Computed values

crystal	space group	case	method	remark	volume [Å3/atom]	experiment
rhombohedral Au2Cu3	R-3m	-	PET-OMAD-S (machine-learned potential)	-	14	-
orthorhombic YAu	Cmcm	-	optB88-vdW	-	24	YAu (Pm-3m): volume 22.54 Å³/atom (diffraction)
tetragonal Sc2VAsO8	I-4	+1% uniaxial strain along [001]	r2SCAN	-	10	-
Sn4PbSe5	I4/m	+1.2% uniaxial strain along [100]	PBEsol	-	27	-
SnSi5	C222	-	MACE-MPA-0 (machine-learned potential)	-	23	-
triclinic BaSrY2O5	P-1	P-1 order with 0% unlike pairs	SevenNet-l3i5+D3(BJ) (machine-learned potential)	-	17	-
trigonal Ga8P4As3Sb	P3m1	-	PET-OMAD-S (machine-learned potential)	-	22	-
CuAg2NbS3Te	Cm	Cm order with 50% unlike pairs	PBEsol	-	25	-
tetragonal La6Cu2ZnAg3	I4mm	-	PBEsol	-	25	-
tetragonal ordered Cd0.25Hg0.75Te	I-42m	-	r2SCAN+rVV10	-	35	-
monoclinic Sc4SnTe4	C2/m	-	PET-OMAD-S (machine-learned potential)	-	27	-
hexagonal NiRu7	P-6m2	-0.5% biaxial strain in the (10-10) plane	PET-OMAD-S (machine-learned potential)	-	13	-
Ta4VW	Pmma	-	PET-OMat-S (machine-learned potential)	-	17	-
trigonal Fe2Ni	P-3m1	-	EAM (force field)	-	11	-
tetragonal Cs2AgBiCl6 (cesium silver bismuth chloride)	P4/mmm	P4/mmm order with 67% unlike pairs	PET-MAD-S 1.6+D3(BJ) (machine-learned potential)	-	31	Cs2AgBiCl6 (Fm-3m): volume 31.43 Å³/atom (293 K, diffraction)
rhombohedral lanthanum ferrite	-	-1% uniaxial strain along [11-20]	SevenNet-0 (machine-learned potential)	doubtful	12	unstrained LaFeO3 (Pnma): volume 12.14 Å³/atom (275 K, diffraction)